At the r2SCAN+rVV10 level, Cd5Te4Cl2 [C2/c] shows a calculated direct band gap of 1.39 eV. According to HSE06 hybrid DFT, rhombohedral NaRhS2 [R3m] has a calculated direct band gap of 2.14 eV. At the HSE06 hybrid DFT level, Ba5O4(O2) [Cm] shows a calculated direct band gap of 3.57 eV. At the HSE06 hybrid DFT level, Sb2As2Se5I2 [C2] shows a calculated direct band gap of 1.60 eV. At the HSE06 hybrid DFT level, orthorhombic K2Li2TiSe4 [C222] shows a calculated direct band gap of 2.69 eV. At the HSE06 hybrid DFT level, trigonal KLaCd2O4 [P-3m1] shows a calculated direct band gap of 2.58 eV. At the HSE06 hybrid DFT level, CsLi2Sb [Fm-3m] shows a calculated direct band gap of 1.73 eV, a density of 3.98 g/cc and a decomposition energy (negative if stable) of 266 meV atom⁻¹. According to HSE06 hybrid DFT, AgCa2YS4 [Cmmm] has a calculated direct band gap of 3.47 eV. At the HSE06 hybrid DFT level, orthorhombic KHgAs [Cmcm] shows a calculated direct band gap of 1.49 eV. Measurements on KHgAs (P63/mmc) find a band gap of 0.14 eV (single crystal, thermal activation fit of resistivity). At the HSE06 hybrid DFT level, trigonal Mg2CdF6 [P-31m] shows a calculated direct band gap of 7.68 eV. According to HSE06 hybrid DFT, BaAlGeF [P3m1] has a calculated direct band gap of 1.65 eV. At the HSE06 hybrid DFT level, tetragonal RbN3 [P4/mmm] shows a calculated direct band gap of 5.04 eV. At the HSE06 hybrid DFT level, tetragonal CrSeBr [P42/mmc] shows a calculated direct band gap of 0.98 eV. At the HSE06 hybrid DFT level, monoclinic Nb2O5 [P2] shows a calculated direct band gap of 4.23 eV, a density of 5.13 g/cc and a decomposition energy (negative if stable) of 40 meV atom⁻¹. In the lab, it shows a density of 4.55 g/cm³ (H, 298 K, X-ray density). In the lab, Nb2O5 (orthorhombic, Pbam) shows a band gap of 3.5 eV. At the HSE06 hybrid DFT level, triclinic K2(ClF4)(HF2) [P-1] shows a calculated direct band gap of 6.12 eV and a density of 2.15 g/cc. At the HSE06 hybrid DFT level, hexagonal HfS2 [P63mc] shows a calculated direct band gap of 2.81 eV.